| compound | symmetry | case | functional | remark | result | measured |
|---|---|---|---|---|---|---|
| BeInAlSe4 | I-4 | - | BEEF-vdW | - | electron band mass 0.18 m_e | - |
| VNi5 | P4/mmm, tetragonal | - | PBEsol | - | formation enthalpy -0.1 eV per atom | - |
| B4 MgSe | - | under uniaxial strain of +1.5% in the [11-20] direction, other dimensions fixed | r2SCAN | - | theoretical VBM–CBM gap 3.3 eV | unstrained MgSe (zinc blende, F-43m): band gap = 4.05 eV (300 K) |
| TiSiO4 | Cmmm | - | rigid-ion Morse (force field) | - | incompressibility 268 GPa | - |
| BaCaZnBi2 | Cmc2_1, orthorhombic | +0.5% (001) biaxial strain | vdW-DF3-opt2 | - | lowest zone-center optical phonon frequency (negative if imaginary) 38.76 cm^-1 | - |
| Cs3NaS | Pm-3m, cubic | - | r2SCAN | - | theoretical VBM–CBM gap 0.5 eV | - |
| α-Ti | P6_3/mmc, hexagonal | under +1.8% shear between [0001] and [11-20] | r2SCAN | - | electronic DOS in a window of about ±0.2 eV centered on the Fermi energy 0.941 states/eV per atom; avg. Fermi velocity v_F 3.063 10⁵ m/s; direction-averaged ω_p 3.892 eV; product of resistivity and electron mean free path, averaged over directions 12.07 10⁻¹⁶ Ω m²; energy difference ΔE with respect to the unstrained lattice 0.953 meV atom⁻¹; shear stress 0.963 GPa | unstrained Ti (P63/mmc): plasma energy = 2.52 eV (Drude fit by eye to infrared optical constants) |
| MgNbRuIr | F-43m | - | PBEsol+DMFT | - | theoretical VBM–CBM gap 0.0 eV | - |
| Na2MgC2O6 | R-3m, rhombohedral | - | PBEsol | - | electron band mass 0.85 m_e | - |
| Zr2Si | I4/mcm | - | optB86b-vdW | - | electronic DOS in a window of about ±0.4 eV centered on the Fermi energy 0.587 states/eV per atom | - |
| Ga2BP3 | Imm2, orthorhombic | - | MACE-MPA-0+D3(BJ) (machine-learned potential) | - | lowest zone-center optical phonon frequency (negative if imaginary) 97.36 cm^-1 | - |
| TlCdBiCl6 | P312, trigonal | - | DD-PBE0 | - | theoretical VBM–CBM gap 5.4 eV | - |
| InAl6N7 | R3m, rhombohedral | [0001] axis strained uniaxially by +1% | r²SCAN+D3(BJ) | - | cell volume per atom 11 Å3/atom | - |
| In2AlAsSb2 | I-4m2, tetragonal | +4.5% (001) biaxial strain | HSE06 | - | theoretical VBM–CBM gap 0.3 eV | - |
| Cu3VSe3Te | R3m, rhombohedral | - | r2SCAN | - | electron band mass 1.61 m_e | - |
| ordered AlTa0.5Nb0.5O4 | Immm, orthorhombic | - | AM05 | doubtful: it includes the strain energy of another functional's geometry | energy of mixing ΔE_mix (reference states: AlNbO4 and AlTaO4, both in space group Cmmm) 0.224 meV atom⁻¹ | - |
| TiSTe | P-3m1, trigonal | - | rVV10 | - | electronic DOS in a window of about ±0.2 eV centered on the Fermi energy 0.551 states/eV per atom | - |
| MgHg2Se3 | Cmc2_1, orthorhombic | - | r2SCAN | - | m_h* (harmonic average over directions) 0.229 m_e | - |
| K2SeI4 | I4/mmm, tetragonal | - | PBEsol | - | lowest zone-center optical phonon frequency (negative if imaginary) 28.95 cm^-1; mean clamped-ion dielectric constant 4.591; isotropically averaged refractive index n(λ → ∞) 2.143 | - |
| Sc3TiIn4 | I4/mmm, tetragonal | same cell size and shape as LuSc3In4 | SevenNet-l3i5 (machine-learned potential) | without LO-TO splitting | highest Γ-point phonon frequency 186 cm^-1 | - |
| ordered Ga0.625Al0.375N | P3m1, trigonal | - | HSE06 | - | theoretical VBM–CBM gap 3.8 eV | - |
| PtNi3S6 | R3, rhombohedral | - | HSE06 | - | theoretical VBM–CBM gap 0.0 eV | - |
| MgCdCu | P4/nmm | - | PBEsol | without LO-TO splitting | highest Γ-point phonon frequency 257 cm^-1 | - |
| V3CN2 | Amm2, orthorhombic | - | LAK | - | electronic DOS in a window of about ±0.2 eV centered on the Fermi energy 0.251 states/eV per atom | - |
| Ru3WO8 | Immm | - | r²SCAN+D3(BJ)-ATM | - | electronic DOS in a window of about ±0.4 eV centered on the Fermi energy 0.444 states/eV per atom | - |
| Ba2TaMnO6 | Fm-3m | - | HSE06 | not the ground state | theoretical VBM–CBM gap 0.0 eV | - |
| VPd2 | Immm, orthorhombic | - | HSE12s | - | theoretical VBM–CBM gap 0.0 eV | - |
| Y2Sc2AlN5 | R3m, rhombohedral | [1-100] axis strained uniaxially by +1% | HSE06 | - | cell parameter a 3.261 angstrom; cell length c 39.38 angstrom; ρ_calc 5.045 g cm⁻³; average nearest-neighbor distance ⟨d_NN⟩ 2.262 angstrom; min. Sc–1NN distance 2.256 angstrom; longest Sc bond length in the first coordination shell 2.297 angstrom | - |
| Ca3Mg | P-6m2, hexagonal | - | BEEF-vdW | - | formation enthalpy 0.0 eV per atom | - |
| Ba3AlO | Pm-3m, cubic | - | PBEsol | - | incompressibility 37 GPa | - |
| KSeO2F | P2_1/m, monoclinic | - | HSE06 | - | lowest zone-center optical phonon frequency (negative if imaginary) 43.81 cm^-1 | - |
| K2ThCu2S4 | C2/m, monoclinic | at 6 GPa | r2SCAN | without LO-TO splitting | highest Γ-point phonon frequency 338 cm^-1 | - |